DFT results

Calculations on Mg2Cd4Zn4TeS9 (Cm) (close pair) with vdW-DF-C09 (remark: doubtful: it includes the strain energy of another functional's geometry) yield a pair binding energy (negative = bound) of -0.872 eV.

With rev-vdW-DF2, we obtain for S-site Bi (site 1 of 2) in monoclinic ZnPS$_{3}$ (C2/m) (1/18 substitution) (remark: doubtful) a net spin magnetisation per cell of 0.330 μ_B and a max. atomic spin moment m$_{s}$ of 0.078 μ_B.

With GGA-PBEsol, we obtain for monoclinic ZrTiGe$_{2}$Si$_{2}$ (C2) a theoretical E$_{g}$ of 0.00 eV.

With SevenNet-0 (machine-learned potential), we obtain for a (0 0 1)-oriented surface of orthorhombic W$_{2}$C (Pbcn) (d$_{slab}$ = 5.2 Å) a surface energy γ of 3.90 J m⁻².

Experiment gives bulk SiC (cubic, F-43m) a smallest direct gap of 6.0 eV (300 K). With WC, we obtain for a (11-20)-oriented surface of 2H-SiC (P6$_{3}$mc) (6.2 Å thick hydrogen-passivated film) a theoretical minimum direct band gap of 3.339 eV.

Calculations on a neutral H interstitial in cubic TaC (supercell of 32 atoms) with GGA-PBE yield a largest displacement of a host atom of 0.161 Å.

With LDA, we obtain for InGaSc2O6 (Cm) an enthalpy of formation of -2.85 eV/atom.

Calculations on monoclinic Sn$_{2}$C$_{3}$Si$_{7}$ (Cm) with GGA-PBE yield a mean C–neighbor distance (4 nearest neighbors) of 1.859 Å.

Measurements on bulk YNbO4 (monoclinic fergusonite, C2/c) find a band gap of 4.56 eV (powder, 300 K, diffuse reflectance). With HSE06@PBE, we obtain for the (110) surface of fergusonite YNbO4 (C2/c) (14.4 Å film) a theoretical minimum direct band gap of 5.623 eV.

Calculations on trigonal Ta$_{2}$Se$_{3}$Te (P3m1) with PBE+D3(BJ) yield an average DOS within approximately ±0.4 eV of the Fermi level of 0.578 states/eV per atom.

Calculations on orthorhombic TaNb$_{3}$C$_{4}$ (Pmm2) with GGA-PBEsol yield an a of 3.121 Å, a lattice parameter b of 10.67 Å and a length of lattice vector c of 5.406 Å.

Calculations on a neutral vacancy on the Si sublattice in orthorhombic SiO$_{2}$ (Fddd) (36-atom cell, Si-rich growth conditions) with GGA-PBE (remark: doubtful: it includes the strain energy of another functional's geometry) yield a defect formation energy of 15.35 eV.